When V2O5 (Pmmn) is measured, the optical gap is 2.31 eV (powder, diffuse reflectance). With evGW0@PBEsol, we obtain for vanadium pentoxide (V2O5) (space group Fdd2, #43) a theoretical largest energy gap near the Fermi level of 5.819 eV and a theoretical highest occupied to lowest unoccupied eigenvalue gap of 5.819 eV.
With HISS, we obtain for the rubidium potassium gold antimonide RbKAuSb (space group Ama2, #40) a theoretical largest energy gap near the Fermi level of 1.659 eV and a theoretical highest occupied to lowest unoccupied eigenvalue gap of 1.659 eV.
Calculations on Ca2GeS4 (space group P2_1, #4) with rev-vdW-DF2 yield a theoretical largest energy gap near the Fermi level of 2.432 eV and a theoretical highest occupied to lowest unoccupied eigenvalue gap of 2.432 eV.
With DFT-HSE06, we obtain for a Cd atom occupying an In lattice site in yttrium scandium indium nitride YSc2InN4 (space group Cmmm, #65) (1 in 6) a theoretical largest energy gap near the Fermi level of 0.949 eV, a theoretical highest occupied to lowest unoccupied eigenvalue gap of 0.000 eV, a total spin moment per cell of 1 μ_B and a maximum site-projected spin moment of 0.159 μ_B.
Calculations on a Pt atom occupying an Ag lattice site in rubidium silver bromide Rb2AgBr3 (space group Pnma, #62) (1 in 8) with RS-DDH (remark: doubtful) yield a theoretical largest energy gap near the Fermi level of 3.715 eV.
Calculations on I substituting for Se (next to 3 Cu and 1 Hf) in Cu2HfSe2Te (space group P-1) (1 in 8) with r²SCAN+D3(BJ)-ATM yield a theoretical largest energy gap near the Fermi level of 0.333 eV and a theoretical highest occupied to lowest unoccupied eigenvalue gap of 0.000 eV.
Experimentally, undoped PbSnS2 (Pnma) has an optical gap of 1.05 eV. With sX-LDA, we obtain for a neutral Pb-site vacancy in lead tin sulfide PbSnS2 (space group P-1, #2) (32-atom cell) (remark: doubtful: the cells may differ in a second way, such as a distortion that only some of them made, so their differences needn't come from the stated change) a theoretical largest energy gap near the Fermi level of 0.390 eV and a theoretical highest occupied to lowest unoccupied eigenvalue gap of 0.390 eV.
With DFT-PBEsol, we obtain for a Fe atom occupying a Co lattice site in strontium cobalt platinum oxide Sr3CoPtO6 (space group R-3c, #167) (1 in 4) (remark: doubtful: the run may have ended in a false, metastable or unconverged electronic or spin state) a theoretical largest energy gap near the Fermi level of 0.900 eV and a theoretical highest occupied to lowest unoccupied eigenvalue gap of 0.000 eV.
Calculations on Y2ZnO4 (space group C2/m) with DD-RSH-CAM yield a theoretical largest energy gap near the Fermi level of 6.128 eV and a theoretical highest occupied to lowest unoccupied eigenvalue gap of 6.128 eV.
As measured, undoped La2S3 (phase not stated) has a band gap of 2.8 eV. Calculations on a neutral S-site vacancy (site 2 of 2) in lanthanum sulfide (La2S3) (space group C2/m, #12) (30-atom cell) with DFT-HSE06 yield a theoretical largest energy gap near the Fermi level of 1.772 eV, a theoretical highest occupied to lowest unoccupied eigenvalue gap of 0.000 eV and a maximum site-projected spin moment of 0.129 μ_B.
With DFT-PBEsol, we obtain for the magnesium lead selenide MgPb7Se8 (space group P-1, #2) a theoretical largest energy gap near the Fermi level of 0.410 eV and a theoretical highest occupied to lowest unoccupied eigenvalue gap of 0.410 eV.
In experiments on undoped CuGaO2 (R-3m), the band gap is 2.55 eV (powder, optical absorption). With RS-DDH, we obtain for Mo substituting for Ga in delafossite CuGaO2 (space group R-3m) (14.3% Mo) a theoretical largest energy gap near the Fermi level of 1.910 eV, a theoretical highest occupied to lowest unoccupied eigenvalue gap of 1.910 eV, a total spin moment per cell of 3 μ_B and a maximum site-projected spin moment of 2.512 μ_B.
Calculations on a Cl atom occupying a Br lattice site (site 1 of 6) in rubidium gallium bromide RbGaBr6 (space group P1, #1) (5.56% Cl) with HISS yield a theoretical largest energy gap near the Fermi level of 4.011 eV and a theoretical highest occupied to lowest unoccupied eigenvalue gap of 4.011 eV.
As measured, undoped GaAs (phase not stated) has a band gap of 1.42 eV (298 K, direct, intrinsic). Calculations on Sb substituting for As in wurtzite GaAs (space group P63mc) (1 in 24) with DFT-HSE06 yield a theoretical largest energy gap near the Fermi level of 1.255 eV and a theoretical highest occupied to lowest unoccupied eigenvalue gap of 1.255 eV.
With DFT-PBEsol, we obtain for a Zn atom occupying an Al lattice site (site 3 of 3) in Al3Ga2BAs6 (space group Cm, #8) (1 in 18) a theoretical largest energy gap near the Fermi level of 0.447 eV and a theoretical highest occupied to lowest unoccupied eigenvalue gap of 0.000 eV.
Calculations on a neutral P-site vacancy (site 3 of 4) in indium aluminum phosphide In5AlP6 (space group Pmm2, #25) (24-atom cell) with DFT-HSE06 (remark: doubtful: a hybrid seldom loses a moment, so this one has probably kept a false state from its start) yield a theoretical largest energy gap near the Fermi level of 0.946 eV, a theoretical highest occupied to lowest unoccupied eigenvalue gap of 0.000 eV, a total spin moment per cell of 0.000 μ_B and a maximum site-projected spin moment of 0.000 μ_B.
With DSH, we obtain for ScYGe2O7 (space group C2, #5) a theoretical largest energy gap near the Fermi level of 7.720 eV and a theoretical highest occupied to lowest unoccupied eigenvalue gap of 7.720 eV.
Calculations on Cd substituting for Cu in CsK4CuO2Se (space group P4/mmm) (1 in 4) with DFT-PBEsol (remark: doubtful: the moment doesn't fit the electron count, so bands are partly filled on this k-mesh) yield a theoretical largest energy gap near the Fermi level of 0.623 eV and a theoretical highest occupied to lowest unoccupied eigenvalue gap of 0.000 eV.
With DFT-HSE06, we obtain for neutral interstitial Br in vacancy-ordered double perovskite rubidium hexabromotitanate(IV) (36-atom cell) (remark: doubtful) a theoretical largest energy gap near the Fermi level of 1.430 eV, a total spin moment per cell of 1 μ_B and a maximum site-projected spin moment of 0.355 μ_B.
With HISS, we obtain for In2Ga5As5Sb2 (space group Cm) a theoretical largest energy gap near the Fermi level of 0.359 eV and a theoretical highest occupied to lowest unoccupied eigenvalue gap of 0.359 eV.
As measured, undoped Mg2SiO4 (forsterite, Pnma) has a band gap of 8.8 eV. With DFT-HSE06, we obtain for a Ru atom occupying a Mg lattice site (site 1 of 2) in magnesium orthosilicate (Mg2SiO4) (space group P-3m1, #164) (1 in 8) a theoretical largest energy gap near the Fermi level of 3.405 eV and a theoretical highest occupied to lowest unoccupied eigenvalue gap of 3.405 eV.
Calculations on Ge substituting for P (site 1 of 2) in Ga5P2AsSb2 (space group C2) (1 in 6) with DFT-r2SCAN yield a theoretical largest energy gap near the Fermi level of 0.542 eV and a theoretical highest occupied to lowest unoccupied eigenvalue gap of 0.000 eV.
Calculations on a free-standing 2D crystal of ZrS2Br2 with HISS yield a theoretical largest energy gap near the Fermi level of 2.919 eV and a theoretical highest occupied to lowest unoccupied eigenvalue gap of 2.919 eV.
Calculations on a neutral Ba-site vacancy (site 2 of 2) in potassium barium thallium iodide KBa2TlI6 (space group R3, #146) (30-atom cell) with DSH yield a theoretical largest energy gap near the Fermi level of 3.283 eV and a theoretical highest occupied to lowest unoccupied eigenvalue gap of 2.651 eV.